Computed values

crystal & space group & case & experimental value & method & remark & result \\
\hline
Co2Cu & P2/m & (001) surface, 6.1 Å film & - & r²SCAN+rVV10 & - & calculated band gap 0.00 eV \\
EuCd$_2$As$_2$ & P$\bar{3}$m1, trigonal & Ba substituting for Eu ($\mathrm{Ba_{Eu}}$), 1 of 6 replaced & - & r2SCAN meta-GGA & - & density of states within about 0.4 eV of the Fermi level 0.279 states/eV per atom; spin polarisation near the Fermi level 76.85 %; net spin moment of the cell 34.89 μB; largest spin moment on one atom 6.854 μB \\
CdMgS$_2$(11$\bar{2}$0) slab & P3m1, trigonal & 6.1 Å thin film & - & HSE06@PBE & - & calculated smallest direct gap 3.566 eV \\
Ga$_4$PAsSb$_2$ & P3m1, trigonal & neutral As-on-Sb antisite defect ($\mathrm{As_{Sb}}$) (site 2 of 2), 32 atoms per supercell & - & DFT (PBEsol) & - & mean outward shift of the defect site's first shell of neighbours -0.122 Å; largest shift of a host atom 0.190 Å \\
HfW$_2$CrN$_2$ & P4mm, tetragonal & - & - & DFT-LDA & - & elastic constant C33 552.6 GPa; elastic constant C44 139.3 GPa; Poisson's ratio (Hill average) 0.284; longitudinal speed of sound in a polycrystal 6.085 km/s; transverse speed of sound in a polycrystal 3.343 km/s; elastic Debye temperature 492.2 K \\
Sr$_2$ZnN$_2$ & I4/mmm, tetragonal & - & volume = 19.24 Å³/atom (diffraction) & DFT (PBEsol) & - & volume 18.6 Å³ per atom \\
YScAlN$_3$ & Imm2, orthorhombic & - & - & DFT (PBE) & - & lattice constant a 3.167 Å; lattice constant b 4.681 Å; lattice constant c 9.526 Å; density 4.771 g/cm³; mean distance to the nearest neighbour 2.168 Å; mean distance from Y to its 6 nearest neighbours 2.349 Å \\
silica (SiO$_2$) & C222$_1$, orthorhombic & (110) surface, 4.3 Å thin film & SiO2 (amorphous): electron affinity = 0.9 eV (298 K) & DFT-LDA & - & electron affinity 3.11 eV \\
TiSi$_2$TaC$_4$ & P3m1, trigonal & vanadium substituting for Ti, 1 of 4 replaced & - & DFT (PBE) & doubtful: the average over energy may be far from the value at the Fermi level itself, and can even change the other way & density of states within about 0.4 eV of the Fermi level 0.276 states/eV per atom \\
Hf$_3$ZrO$_8$ & Pmm2, orthorhombic & N substituting for O ($\mathrm{N_{O}}$) (site 2 of 6), 1 of 16 replaced & - & DFT (PBEsol) & - & net spin moment of the cell 1 μB; largest spin moment on one atom 0.492 μB \\
Ag$_2$CuSn(010) slab & P2$_1$/m, monoclinic & 4.6 Å thin film & - & DFT (PBEsol) & - & surface energy 0.86 J/m² \\
SnPtS4 & P2/m & sheet, 2 layers & - & PBE+D3(BJ) & - & electron effective mass 0.67 electron masses \\
C54 titanium disilicide & Fddd, orthorhombic & neutral vacancy on the Si sublattice ($\mathrm{V_{Si}}$), 36-atom supercell, Si-rich conditions & - & DFT (PBEsol) & - & formation energy 2.86 eV \\
InGaN$_2$ & P3m1, trigonal & neutral vacancy on the N sublattice ($\mathrm{V_{N}}$) (next to 3 Ga and 1 In), 36 atoms per supercell & - & DFT (PBEsol) & - & mean outward shift of the defect site's first shell of neighbours 0.024 Å; largest shift of a host atom 0.359 Å \\
ZrSiC$_2$ & P6$_3$mc, hexagonal & - & - & HSE06@PBE & - & calculated smallest direct gap 1.344 eV \\
LiB$_2$C$_4$(010) slab & Amm2, orthorhombic & 7.9 Å thin film & - & DFT (PBEsol) & - & surface energy 3.64 J/m² \\